DFT results

ScPtAuCu (Pmmm), +2.25% biaxial strain in the (001) plane
functional: SevenNet-0 (machine-learned potential)
atomic volume: 16.5 Å^3/atom

Co₈Pd₃ (C2/m, No. 12)
functional: DFT-PBEsol
atomic volume: 11.7 Å^3/atom

NaLiZnS₂ (I4̄m2, No. 119)
functional: PET-MAD-S 1.6 (machine-learned potential)
atomic volume: 18.8 Å^3/atom

PbSb₂O₆ (P3̄1m, No. 162)
functional: LAK
atomic volume: 15.0 Å^3/atom
measured: volume 14.54 Å³/atom (diffraction)

Ge₄SiC (P3m1, No. 156)
functional: GFN1-xTB (tight binding)
atomic volume: 19.6 Å^3/atom

LiMnN (Pmn2₁, No. 31)
functional: DFT-PBEsol
atomic volume: 9.4 Å^3/atom

Eu₂CuAu₃Si₄ (C222, No. 21)
functional: DFT-PBEsol
atomic volume: 17.9 Å^3/atom

MgSn₂Cl₆ (C2/m, No. 12)
functional: r2SCAN+rVV10
atomic volume: 26.3 Å^3/atom

TaV₂Ni₆Mg₃ (Cmmm, No. 65)
functional: DFT-PBEsol
atomic volume: 12.9 Å^3/atom

2H-YCuO2 (P63/mmc), -1.5% biaxial strain in the (0001) plane
functional: PET-OMat-S (machine-learned potential)
atomic volume: 15.2 Å^3/atom

CdGaBiSe (R3m, No. 160)
functional: PET-OMat-S (machine-learned potential)
atomic volume: 32.0 Å^3/atom

Al5GaP5As (P1)
functional: DFT-HSE06
atomic volume: 20.9 Å^3/atom

NiPtAgCuGa4 (Pmm2)
functional: DFT-PBEsol
atomic volume: 14.4 Å^3/atom

Rh₅Co (Cmmm, No. 65)
functional: DFT-PBEsol
atomic volume: 13.0 Å^3/atom

ordered K₃Zn₀.₅Cd₀.₅H₅ (I4̄2m, No. 121), +2% (001) biaxial strain
functional: DFT-PBEsol
atomic volume: 18.0 Å^3/atom

SrAg₃Al₂ (P6/mmm, No. 191), -3% [0001] uniaxial strain
functional: AM05
atomic volume: 20.1 Å^3/atom